* MnInCr₂O₆ (space group P1, #1), at 600 K: r2SCAN+U 50% quantile of the κ_L-weighted phonon frequency distribution for a 100 nm grain size 89 1/cm, 90% quantile of the κ_L-weighted phonon frequency distribution for a 100 nm grain size 284 1/cm
* Li2MgSiO4 (space group P21/c), at 600 K: r2SCAN median mean free path of heat-carrying phonons 21 nm, median group velocity v_g of the heat carriers 4.2 km/s, median lifetime of heat-carrying phonons 4.8 ps
* SrSiP2 (space group I-42d): r2SCAN (remark: signs depend on the cell's orientation) piezoelectric strain tensor component d14 11.6 pC/N, piezoelectric strain tensor component d36 72.2 pC/N
* Ge₄SeS₃ (space group P1̄, #2), holes: HSE06 + spin-orbit coupling peak relaxation-time-normalized power factor at 300 K with S at least 100 μV K⁻¹ in absolute value 11 ×10¹⁰ W/(m K² s)
* Ba4CoRe2O12 (space group R-3m): r2SCAN+U magnetization M 0.16 μB/atom [observed: saturation moment per atom = 0.08421 μB (powder, 1.8 K, SQUID saturation magnetization)]
* Ba₄Zr₃O₁₀ (space group I4/mmm, #139), at 300 K: r2SCAN median mean free path of heat-carrying phonons 2.9 nm, median group velocity v_g of the heat carriers 3.0 km/s, median lifetime of heat-carrying phonons 1.1 ps
* RbMgBO₃ (space group P2₁3, #198): r2SCAN vib. free energy (50 K) 84 meV/atom, vib. free energy (100 K) 82 meV/atom, vib. free energy (200 K) 72 meV/atom, vib. free energy (298 K) 54 meV/atom, vib. free energy (600 K) -33 meV/atom, vib. free energy (1000 K) -200 meV/atom
* Mn₅Ge₃ (space group P6₃/mcm, #193), at 300 K: r2SCAN (remark: metallic, and in good metals electrons carry most of the heat; the lattice part leaves out scattering by electrons, so may be too high) PBEsol Wiedemann-Franz electronic thermal conductivity κ_el at 300 K 7.7 W m⁻¹ K⁻¹, κ_lat 5.4 W m⁻¹ K⁻¹, isotope-pure lattice thermal conductivity (LTC) 5.5 W m⁻¹ K⁻¹, lattice thermal conductivity including grain-boundary scattering (100 nm grains) 4.5 W m⁻¹ K⁻¹, lattice thermal diffusivity 2.0 mm²/s, C_V 2.75 MJ/(m³ K), heat-capacity-weighted anharmonic phonon linewidth as a percentage of frequency 1.2